PBEsol predicts that Sn4Ni3Pt2 in P3m1, trigonal has a volume of 17.2 Å3/atom.

LDA gives AgCo4Nb in F-43m, cubic a volume of 11.8 Å3/atom.

PBEsol gives VCa6SO7 in F-43m, cubic a volume of 14.9 Å3/atom.

PBEsol gives ordered Mg0.5Zn2.5Au in C2/m, monoclinic a volume of 15.9 Å3/atom.

PBEsol gives Sn4Pt3 in C2/m, monoclinic a volume of 21.0 Å3/atom.

PET-OMAD-S+D3(BJ) (machine-learned potential) gives Cu4Hg2Ge2Te7S in P1 a volume of 25.9 Å3/atom.

PBEsol gives Cu6Ni in C2/m, monoclinic a volume of 11.2 Å3/atom.

HSE06 predicts that Ti5SiCN3 in Imm2, orthorhombic has a volume of 10.7 Å3/atom.

HISS+SOC predicts that LiSi2As3 in Imm2 has a volume of 21.1 Å3/atom.

PET-MAD-S 1.6 (machine-learned potential) predicts that CsAgBr2 in P4/nmm has a volume of 35.8 Å3/atom. When CsAgBr2 (Cmcm) is measured, the volume is 33.86 Å³/atom (diffraction).

SevenNet-0 (machine-learned potential) gives Sn2Ga3NiY3 in P-62m, hexagonal a volume of 21.5 Å3/atom.

PBEsol gives Ga4RhSc5 in P4/mmm, tetragonal a volume of 17.8 Å3/atom.

r²SCAN predicts that ordered Ta0.25Nb0.75W2 in Cm, monoclinic has a volume of 16.5 Å3/atom.

rVV10 predicts that W3NbS6Se2 in Amm2, orthorhombic has a volume of 19.6 Å3/atom.

PET-OMAD-S (machine-learned potential) gives Zn4PtY5 in P4/mmm, tetragonal a volume of 21.5 Å3/atom.

PBEsol gives Sr4AuGa in P4/mmm a volume of 35.2 Å3/atom.

PET-OMat-S (machine-learned potential) predicts that WTi3Mo2C6 in C2/m has a volume of 10.3 Å3/atom.

PET-OMAD-S (machine-learned potential) gives Cd2MgS3 in Cmc21, orthorhombic a volume of 24.0 Å3/atom.

PBEsol gives TiCdNa2O4 in I-4, tetragonal a volume of 14.9 Å3/atom.

r²SCAN gives ordered Mg0.2Hg0.8Te in R3m, rhombohedral a volume of 35.2 Å3/atom.

PBEsol gives ordered In0.6Ga0.4As0.4Sb0.6 in I-4m2, tetragonal a volume of 29.6 Å3/atom.

r²SCAN gives Ag2CdGeSe3Te in Cm a volume of 27.8 Å3/atom.

HSE06 predicts that ScYSe2O6F2 in Pm, monoclinic has a volume of 15.6 Å3/atom.

PBEsol gives IrTi2Si2 in P4/mbm, tetragonal a volume of 14.4 Å3/atom.